| Crystal | Symmetry | Case | Theory | Result | lab value |
|---|---|---|---|---|---|
| tin sesquioxide (Sn₂O₃) | R3̄ | - | HSE06 | median optical transition energy 7.141 eV | - |
| Al₂CoPdPt₅ | Fmm2 | - | r2SCAN | mean nearest-neighbour (NN) distance of platinum for a coordination number of 12 2.768 Å | - |
| L12 TiPd3 | Pm-3m | - | r2SCAN | mean atomic volume 15 Å3/atom | volume = 13.94 Å³/atom (diffraction) |
| V2NAs | P63/mmc | (11-20) surface, 6.1 Å film | r2SCAN | near-Fermi-level density of states (DOS, window half-width ≈ 0.2 eV) 0.825 states/eV per atom | - |